Simulation summary

[PET-MAD-S 1.6 (machine-learned potential)] In2Al3As4Bi (I-4m2): shear modulus (Hill average) = 29.48 GPa, Young's modulus (Hill average) = 75.61 GPa, elastic constant C11 = 100.5 GPa, elastic constant C12 = 27.37 GPa, elastic constant C13 = 45.27 GPa, elastic constant C33 = 84.29 GPa
[PET-OMat-S (machine-learned potential)] Mg3TeSe2 (Immm), -2% biaxial strain in the (010) plane: energy relative to the unstrained cell = 7.452 meV/atom, mean in-plane stress, positive in tension = -2.713 GPa
[PET-OMat-S (machine-learned potential)] TiMoP2 (P63/mmc): energy of formation = -0.91 eV per atom
[HSE06] Au2Pb3 (P63/mmc), +1% biaxial strain in the (0001) plane, other dimensions held: theoretical band gap = 0.00 eV
[SevenNet-0 (machine-learned potential)] Ag7Pb3 (C2/m): shear modulus (Hill average) = 7.06 GPa, Young's modulus (Hill average) = 20.30 GPa, Poisson's ratio (Hill average) = 0.437, longitudinal speed of sound in a polycrystal = 2.442 km/s, transverse speed of sound in a polycrystal = 0.819 km/s, elastic Debye temperature = 99.42 K
[PBEsol] LaCo2Ga (P63/mmc): spin polarisation near the Fermi level = -30.41 %, largest spin moment on one atom = 0.450 μB
[r2SCAN] δ-Pd2Al3 (P-3m1): energy of formation = -0.81 eV per atom
[PET-OMAD-S+D3(BJ) (machine-learned potential)] Hf3Si3N8 (C2): bulk modulus = 181 GPa
[r2SCAN] β′-MoO3 (remark: doubtful): hole mass (harmonic mean over directions) = 3.189 m_e
[HSE03] CoNi5 (P4/mmm), +1.5% biaxial strain in the (001) plane: theoretical band gap = 0.00 eV
[PBEsol] chalcopyrite CuAlSe2 (I-42d): volume = 21.4 Å³ per atom [experiment: volume = 21.54 Å³/atom (diffraction)]
[SevenNet-0 (machine-learned potential)] Y2FeNiGe4 (Amm2): energy of formation = -0.64 eV per atom
[r2SCAN] VAu5As (P4/mmm), on the lattice of VPd5As: density of states within about 0.2 eV of the Fermi level = 0.560 states/eV per atom, spin polarisation near the Fermi level = 38.13 %, largest spin moment on one atom = 2.550 μB, orbital moment of the most magnetic element = 0.065 μB
[PBEsol] TiMn2 (Fd-3m), spins tetrahedral: net moment = 0.00 μB per atom
[r2SCAN] Ag2HgSiSeTe3 (Cm): volume = 30.1 Å³ per atom
[r2SCAN] Ga2Al3Sb5 (Cm): energy of formation = -0.24 eV per atom
[PET-OMat-S (machine-learned potential)] ordered Sn1.5GeSi0.5N4 (R3m), +1% uniaxial strain along [1-100], other dimensions held: energy relative to the unstrained cell = 1.334 meV/atom, uniaxial stress, positive in tension = 3.695 GPa
[WC] MnRh3Ga2 (P-3m1), spins parallel: theoretical band gap = 0.00 eV
[HSE06] minium (Pb3O4), +2% biaxial strain in the (100) plane, other dimensions held: theoretical band gap = 2.05 eV [experiment: unstrained Pb3O4 (P42/mbc): band gap = 2.1 eV (diffuse reflectance spectroscopy)]
[HSE06+D3(BJ)] AsS (Cmc21), at 4.5 GPa: theoretical band gap = 0.00 eV [experiment: AsS (realgar, P21/c) at ambient pressure: band gap = 2.5 eV]
[WC] Mo2Ga2C (P63/mmc), -1.6% uniaxial strain along [0001]: density of states within about 0.2 eV of the Fermi level = 0.431 states/eV per atom
[r2SCAN+D3(BJ)] C4H6 (C2/m): mean electron mass = 0.67 electron masses
[r2SCAN] ordered Ga0.625Al0.375As0.125Sb0.875 (Pmm2): hole mass (harmonic mean over directions) = 0.118 m_e
[PBEsol] Li2RuO3 (C2/m) (remark: doubtful: a label or description may not fit the structure that was computed): energy relative to the Immm order = -13.57 meV/atom
[r2SCAN] Sr2Si3O8 (C2/m): mean distance from the Si site to its 6 nearest neighbours = 1.822 Å
[r2SCAN] ZrNi2As2 (I4/mmm): density = 7.942 g/cm³, mean distance to the nearest neighbour = 2.444 Å, lattice constant a = 3.698 Å, lattice constant c = 10.96 Å, mean distance from the As site to its 5 nearest neighbours = 2.392 Å
[MACE-MPA-0 (machine-learned potential)] Al7NP6 (R3m) (remark: without LO-TO splitting): top optical phonon = 672 cm⁻¹
[HSE06] MnCo7 (P4/mmm): net moment = 1.45 μB per atom
[CHGNet 0.3.0 (machine-learned potential)] Zr2WTi2C5 (R-3m), at 12 GPa: volume = 10.9 Å³ per atom
[PBEsol] Rh5CoAl6 (Cmmm): energy of formation = -1.00 eV per atom
[PBEsol+DMFT] Mo2IrPt5 (Amm2): largest lasting moment of a d shell in the paramagnet = 0.214 μB, largest instantaneous moment of a d shell = 1.792 μB, mass enhancement of the quasiparticles = 1.069
[PBEsol+DMFT] CaTiN2 (I-42d): theoretical band gap = 3.50 eV